With r2SCAN, we obtain for GaV₃Hf₂ [P6₃/mmc, no. 194] (spin-paired calculation) a computed energy gap of 0.0 eV.

Calculations on Te₆Br₂Cl₂ [P1̄, no. 2] with r2SCAN+rVV10 yield a computed energy gap of 0.3 eV.

With GW (G0W0 from r2SCAN), we obtain for BaSiF6 [R-3] a computed energy gap of 12.9 eV.

With HSE06, we obtain for ZnBe2Se3 [Cmc21] a computed energy gap of 4.0 eV.

Calculations on TiAuAl [P63/mmc] (no spin) with r2SCAN yield a computed energy gap of 0.0 eV.

Calculations on Sr2CaSnS4 [P2/m] with HSE06 yield a computed energy gap of 2.5 eV.

With HSE06, we obtain for BaGeTeO₆ [P6̄c2, no. 188] a computed energy gap of 5.0 eV.

Calculations on CdZn2CrTe4 [I222] with r2SCAN+rVV10 yield a computed energy gap of 0.0 eV.

With r2SCAN+rVV10, we obtain for PtCs₂Se₄ [C2/m, no. 12] a computed energy gap of 1.4 eV.

Calculations on Au₂PbSeS [P4₁, no. 76] with r2SCAN+rVV10 yield a computed energy gap of 1.5 eV.

With r2SCAN+rVV10, we obtain for In₃Hg₂Ag₃Te₈ [P4̄, no. 81] a computed energy gap of 0.3 eV.

With GW (G0W0 from r2SCAN), we obtain for tellurium(II) iodide [P2₁/c, no. 14] (start: r²SCAN) a computed energy gap of 1.4 eV.

Calculations on potassium fluoroboratoberyllate [R3̄c, no. 167] with HSE06 yield a computed energy gap of 8.4 eV. When KBe2(BO3)F2 (R32) is measured, the optical gap is 8.43 eV (UV absorption edge).

Calculations on K3La2Sb3 [Cmcm] with HSE06 yield a computed energy gap of 0.8 eV.

With PBE, we obtain for Be₂LiH₅ [P2₁, no. 4] a computed energy gap of 4.1 eV.

Calculations on Sr2PbCdCl8 [R-3m] with vdW-DF3-opt2 yield a computed energy gap of 2.5 eV.

With r2SCAN, we obtain for Ni2Sb3Te [P21] a computed energy gap of 0.0 eV.

Calculations on SnY₂CaO₆ [P1̄, no. 2] with PBE yield a computed energy gap of 3.5 eV.

With r2SCAN, we obtain for zinc blende copper monochloride [F4̄3m, no. 216] a computed energy gap of 1.0 eV. In the lab, it shows a band gap of 3.43 eV (zincblende, 4.2 K, direct).

Calculations on La2Al3I12Cl3 [R3] with HSE06 yield a computed energy gap of 3.8 eV.

Calculations on SnLaSbO₆ [P312, no. 149] with HSE06 yield a computed energy gap of 5.0 eV.

With HSE06, we obtain for SrLi₆ON₂ [R3m, no. 160] a computed energy gap of 2.7 eV.

With r2SCAN, we obtain for Ni₂SrF₆ [I4̄2m, no. 121] a computed energy gap of 3.2 eV.

Calculations on Cs2ZrBiAs [C2/m] with HSE06 yield a computed energy gap of 0.9 eV.